Simulation summary

Cs<sub>2</sub>MnCoF<sub>6</sub> (P4/mmm) was studied in PBE+U, where its formation energy equals -2.80 eV per atom.

ZrTi3Si4 (Cmc21) (-3% biaxial strain in the (100) plane) was studied in DFT (PBE), where its volume equals 15.1 Å³ per atom.

Ga2PSb (P3m1) (on the lattice of Ga2AsSb) was studied in WC, where its density of states at the Fermi level equals 0.083 states/eV per atom.

SnRuN<sub>2</sub> (R3m) was studied in DFT (PBE) (remark: doubtful: it includes the strain energy of another functional's geometry), where its formation energy equals 0.47 eV per atom.

Within RPBE, Cu<sub>3</sub>Se<sub>2</sub>Te (P3m1) (ε<sub>biax</sub> = -1% in the (0001) plane) is found to have a calculated band gap of 0.00 eV.

ordered In<sub>0.6</sub>Ga<sub>0.4</sub>P<sub>0.8</sub>As<sub>0.2</sub> (R3m) (external pressure of 2 GPa) was studied in DFT (PBEsol), where its volume equals 23.1 Å³ per atom.

Within DFT (PBEsol), La<sub>2</sub>ScAlO<sub>6</sub> (I4/m) (uniaxially strained by -2% along [100]) is found to have a lattice constant c of 7.891 Å, a density of 6.308 g/cm³, a mean distance to the nearest neighbour of 2.025 Å, a shortest distance from O to its first shell of neighbours of 1.892 Å, a longest distance from O to its first shell of neighbours of 2.061 Å and a mean transverse strain of 0.520 %.

cubic perovskite CsSnI<sub>3</sub> (uniaxially strained by +2% along [001]) was studied in DFT (PBEsol), where its volume equals 47.5 Å³ per atom. Experimentally, unstrained CsSnI3 (Pnma) has a volume of 43.59 Å³/atom (300 K, diffraction).

Within HSE06@PBE, Cs2Pb2Cl3I3 (Pmm2) is found to have a calculated band gap of 2.42 eV.

ordered Cd<sub>0.5</sub>Hg<sub>0.25</sub>Zn<sub>0.25</sub>Te (P3m1) (ordered P3m1 structure with 10% unlike-atom pairs) was studied in DFT (PBEsol), where its volume equals 32.7 Å³ per atom.

Within GW (G0W0 from PBE), cubic Mg<sub>2</sub>Si is found to have a calculated smallest direct gap of 2.442 eV. Experiment gives Mg2Si (Fm-3m) a smallest direct gap of 2.17 eV (roughly, at 77 K, by reflectivity).

HfOHCl (Pmm2) was studied in MS2, where its volume equals 13.6 Å³ per atom.

Within DFT (PBE), ordered Hf<sub>0.75</sub>Ti<sub>0.25</sub>Si<sub>2</sub> (C222) (ε<sub>biax</sub> = +2% in the (001) plane) is found to have a longest distance from Hf to its first shell of neighbours of 3.368 Å and a strain normal to the (001) plane of -0.659 %.

Ti<sub>5</sub>CN<sub>4</sub> (C2/m) (ε<sub>biax</sub> = -1% in the (001) plane) was studied in MACE-MPA-0 (machine-learned potential), where its energy relative to the unstrained cell equals 3.680 meV/atom and its mean in-plane stress, positive in tension equals -6.244 GPa.

rock-salt TiN (Fm-3m) was studied in DFT-LDA, where its elastic constant C44 equals 179.7 GPa, its Poisson's ratio (Hill average) equals 0.231, its longitudinal speed of sound in a polycrystal equals 10.38 km/s, its transverse speed of sound in a polycrystal equals 6.144 km/s and its elastic Debye temperature equals 971.4 K. Measurements on it find a C44 of 163 GPa (cubic), a Poisson's ratio of 0.19 (cubic), a longitudinal speed of sound of 9.4 km/s (Brillouin scattering), a transverse speed of sound of 5.72 km/s (Brillouin scattering) and a Debye temperature of 636 K (rock-salt (B1)).

Within DFT (PBE), CoCuAl (P3m1) (with the lattice vectors of CoAgAl) is found to have a density of states within about 0.2 eV of the Fermi level of 0.800 states/eV per atom, a mean Fermi velocity of 2.662 10⁵ m/s, a spin polarisation near the Fermi level of -47.16 % and a largest spin moment on one atom of 1.340 μB.

Within r2SCAN meta-GGA, InGaAlAs<sub>3</sub> (Cm) is found to have a hole mass (harmonic mean over directions) of 0.154 m_e, a shear modulus (Hill average) of 39.41 GPa, a Young's modulus (Hill average) of 99.10 GPa, a Poisson's ratio (Hill average) of 0.257 and a Vickers hardness (empirical estimate) of 5.951 GPa.

ordered InCl<sub>0.5</sub>I<sub>0.5</sub> (Amm2) (ε<sub>biax</sub> = +1.2% in the (001) plane) was studied in DFT-LDA, where its hole mass (harmonic mean over directions) equals 0.259 m_e, its energy relative to the unstrained cell equals 1.168 meV/atom and its mean in-plane stress, positive in tension equals 0.514 GPa.

NaGeI<sub>3</sub> (R3m) was studied in r2SCAN meta-GGA, where its hole mass (harmonic mean over directions) equals 0.216 m_e.

Within DFT (PBE), Cd<sub>3</sub>HgZn<sub>2</sub>S<sub>6</sub> (Cm) (uniaxially strained by +2.4% along [100]) is found to have a calculated smallest direct gap of 0.815 eV.

AgCuN (P63/mmc) (started as P63/mmc) was studied in RPBE, where its density of states within about 0.2 eV of the Fermi level equals 0.613 states/eV per atom.

Within DFT (PBEsol), a 2D slab of GeTe is found to have an ionization energy of 4.08 eV.

Within DFT (PBEsol), CoAl (P2<sub>1</sub>3) (ε<sub>biax</sub> = +4.5% in the (111) plane) is found to have a volume of 12.4 Å³ per atom.

Within DFT (PBEsol), B3 MgTe is found to have a volume of 33.4 Å³ per atom. Experiment gives MgTe (P63mc) a volume of 32.42 Å³/atom (diffraction).